Calculations on a (100)-oriented film of PdNiGeSi (~8 Å thick, indexed on the ordered crystal's axes, outermost Ge replaced by Ta) with DFT-PBE yield a density of states within about 0.2 eV of the Fermi energy of 0.526 states/eV per atom.

With PBE+rVV10L, we obtain for ordered Hf0.5Zr0.5C in P4/mmm an average volume per atom of 12.7 Å^3/atom.

With PET-OMat-S (machine-learned potential), we obtain for ZrCuSiP in P4/nmm a formation energy of -0.73 eV atom⁻¹.

Calculations on a free-standing 2D crystal of In6Se5S in Cm (2L) with r2SCAN+D3(BJ) (remark: doubtful) yield an EA of 4.38 eV.

With DFT-PBE, we obtain for ordered Sn0.5Ge0.5 (001) in Pmma (hydrogen-terminated film, 18.8 Å thick) a vacuum work function of 4.54 eV.

Calculations on ScInGa3AlN6 in Cm with DFT-PBEsol yield an average distance between In and its 4 nearest neighbours of 2.122 angstrom and an average distance between Sc and its 4 nearest neighbours of 2.052 angstrom.

Calculations on W2Mo5 (100) in C2/m (14.0 Å slab) with DFT-PBEsol yield a density of states within about 0.2 eV of the Fermi energy of 0.750 states/eV per atom.

Calculations on TiN (110) (7.5 Å slab) with DFT-PBE yield a surface energy per unit area of 2.68 J m-2.

Calculations on Ni (111) (17.8 Å slab) with DFT-PBE yield a density of states within about 0.2 eV of the Fermi energy of 1.663 states/eV per atom, a spin polarisation near the Fermi level of -79.83 % and a maximum spin magnetic moment on a single atom of 0.658 Bohr magnetons.

With DFT-r2SCAN, we obtain for the (110) surface of rock-salt NaBr in Fm-3m (6.3 Å film) an EA of 1.86 eV. Experiment gives NaBr (Fm-3m) an electron affinity of 0.4 eV (experimental parameter quoted from the review by Poole et al.).

With SevenNet-0 (machine-learned potential), we obtain for Li4AlTaO6 in Amm2 (remark: without LO-TO splitting) a highest Γ-point phonon frequency of 824 cm^-1.

With PBEsol+D3, we obtain for a neutral vacancy on the Cs sublattice in Cs2HgO2 in I4/mmm (in-plane strain: -2% biaxial, plane: (001), cell size: 25 atoms, μ_i = μ_i(pure element)) an energy of formation of 3.99 eV.

With revPBE, we obtain for beta-LiPb (110) (7.4 Å slab) (remark: doubtful: it includes the strain energy of another functional's geometry) a surface energy per unit area of 0.34 J m-2.

Calculations on ordered Mg0.5Zn0.5O (11-20) in R-3m (7.6 Å slab) with DFT-PBE yield an ionization potential (IP) of 4.80 eV.

With DFT (LDA), we obtain for a neutral native Nb interstitial in ordered Ta1.5Nb0.5O5 in Pm (28-atom host supercell) a largest displacement of a host atom of 0.529 angstrom.

With HSE03, we obtain for a sheet of Sb2Te3 in Pnma (2 layers) an EA of 4.05 eV.

Calculations on SnGe4SeTe4 (11-20) in R3m (6.3 Å slab) with HSE03 yield an ionization potential (IP) of 5.17 eV.

Calculations on C substituting for N (site 8 of 8) in Si5GeN8 in Cc (1 in 16) with DFT-r2SCAN yield an energy of substitution of 3.64 eV.

With DFT-PBEsol, we obtain for neutral Y on the Sc site (site 2 of 4) in YSc4Al2N7 in Cm (42-atom cell, chemical potentials of the pure elements) an energy of formation of 1.04 eV.

With DFT-PBE, we obtain for TiPdPt2Si3Ge in Pm a density of states within about 0.4 eV of the Fermi energy of 0.484 states/eV per atom.

Calculations on Li2Mg (100) in Cmcm (4.9 Å slab) with MEAM (force field) yield a surface energy per unit area of 0.44 J m-2.

Calculations on the (10-10) surface of wurtzite AlN in P63mc (10.8 Å film) with HSE06@PBE yield a computed minimum direct band gap of 4.026 eV. In the lab, bulk AlN (adamantine, P63mc) shows a band gap of 6.2 eV (300 K).

Calculations on NbTe4 in P4/mcc with PET-MAD-S 1.6 (machine-learned potential) yield an average volume per atom of 30.4 Å^3/atom. In the lab, it shows a volume of 27.67 Å³/atom (diffraction).

Calculations on ordered WSe1.25Te0.75 in Pm with rVV10 yield an a of 5.940 angstrom, a length of lattice vector b of 3.442 angstrom and a unit cell dimension c of 13.74 angstrom.

Calculations on a neutral Cs vacancy in Cs2LiIrC6N6 in Fm-3m (32-atom cell) with DFT-HSE06 yield a computed width of the largest electronic gap close to E_F of 6.663 eV, a computed ε(lowest unoccupied) − ε(highest occupied) of 0.000 eV, a total spin moment per cell of 1 Bohr magnetons and a maximum spin magnetic moment on a single atom of 0.266 Bohr magnetons.

Calculations on Zn2SeO in P-4m2 with AM05 (remark: doubtful: the cell and its end members may not have kept one structure) yield a mixing energy relative to ZnSe and ZnO in the F-43m structure of 161.6 meV per atom.

With PBE+D3(BJ), we obtain for the (010) surface of Cu2Al3 in C2/m (13.1 Å film) (remark: doubtful: it includes the strain energy of another functional's geometry) a surface energy per unit area of 1.63 J m-2.

Calculations on K2SnTe3 (001) in Cmce (13.3 Å slab) with AM05 yield an ionization potential (IP) of 5.03 eV.

Calculations on ZnP2O6 (001) in C2/c (7.1 Å slab) with DFT-PBE yield a surface energy per unit area of 0.96 J m-2.

Calculations on a neutral vacancy on the In sublattice in In2GaAlO6 in P-6m2 (30-atom host supercell) with AM05 yield a total spin moment per cell of 3 Bohr magnetons and a maximum spin magnetic moment on a single atom of 0.337 Bohr magnetons.

Calculations on ordered SnS0.5Se0.5 (100) in Pmn2_1 (6.2 Å slab) with DFT-HSE06 yield a computed minimum direct band gap of 1.343 eV.

Calculations on K4P3 in Cmcm with PET-MAD-S 1.6 (machine-learned potential) yield a formation energy of -0.53 eV atom⁻¹.